compound & space group & case & functional & remark & result & measured \\
\hline
EuZn2Ge2 & I4/mmm & at 0.5 GPa & DFT (PBE) & - & largest single-site spin moment (m$_{max}$) 6.561 Bohr magnetons & - \\
FeNi$_3$ & R$\bar{3}$m, no. 166 & ε = +2% along [11$\bar{2}$0], all other strain components zero & MACE-MPA-0 (machine-learned potential) & - & strain energy 4.221 meV per atom; tension-positive uniaxial stress 5.842 GPa & - \\
A15 GaNb$_3$ & - & - & DFT (PBEsol) & - & cell volume per atom 16.8 Å3/atom & volume 17.21 Å³/atom (diffraction) \\
AgNaF$_2$ & P3m1, no. 156 & - & PET-MAD-S 1.6 (machine-learned potential) & - & G$_{VRH}$ 10.11 GPa; aggregate Young's modulus Y (VRH) 28.70 GPa; c$_{11}$ 73.60 GPa; c$_{12}$ 40.37 GPa; c$_{13}$ 54.01 GPa; c$_{33}$ 106.7 GPa & - \\
ordered BiIn$_{0.5}$Ga$_{0.5}$O$_3$ & P$\bar{6}$m2, no. 187 & - & DFT (r2SCAN) & - & CBM effective mass 0.41 m0 & - \\
VFeO$_3$ & R3c, no. 161 & +1.5% (0001) biaxial strain & DFT (PBEsol) & doubtful & net magnetic moment μ 0.60 μ_B/atom & unstrained VFeO3 (phase not stated): saturation moment per atom 0.03 μB (4.2 K, at 11 kG, weak net moment, vibrating coil magnetometer) \\
Ta$_2$ScLaO$_8$ & Cm, no. 8 & - & SevenNet-0 (machine-learned potential) & - & cell volume per atom 13.9 Å3/atom & - \\
AlAgPtNi & P4mm, no. 99 & - & DFT (PBE) & doubtful & mean NN distance 2.559 Å; c-axis lattice parameter 6.552 Å & - \\
cubic PbHfO3 & Pm-3m & - & DFT (LDA) & doubtful & directional harmonic mean hole mass ⟨1/m$_h$*⟩⁻¹ 1.624 m0 & - \\
PdPtTe$_2$Se$_2$ & Pm, no. 6 & uniaxial strain ∥ [010]: -1.2% & DFT (PBE) & - & calculated electronic band gap 0.00 eV & - \\
Co2Ni2Cu & R3m & - & DFT (PBE) & - & net magnetic moment μ 0.85 μ_B/atom & - \\
Pt$_2$SrAs$_2$ & P4/nmm, no. 129 & -0.8% (100) biaxial strain & DFT (PBEsol) & doubtful & strain energy 1.276 meV per atom & - \\
Mn$_2$CaSi$_4$O$_{12}$ & C2, no. 5 & - & DFT (LDA) & - & net magnetic moment μ 0.42 μ_B/atom & - \\
TaNbW2O8 & Pm & - & DFT (PBE) & doubtful: it includes the strain energy of another functional's geometry & ΔH$_f$ -2.16 eV atom⁻¹ & - \\
NbP & I41md & -3% uniaxial strain along [110] & DFT (PBEsol) & - & strain energy 18.02 meV per atom; tension-positive uniaxial stress -12.43 GPa & - \\
ordered InSe$_{0.5}$S$_{0.5}$ & R3m, no. 160 & uniaxial strain ∥ [0001]: +0.75% & HSE06@PBE & - & calculated E$_g$^dir 1.170 eV & - \\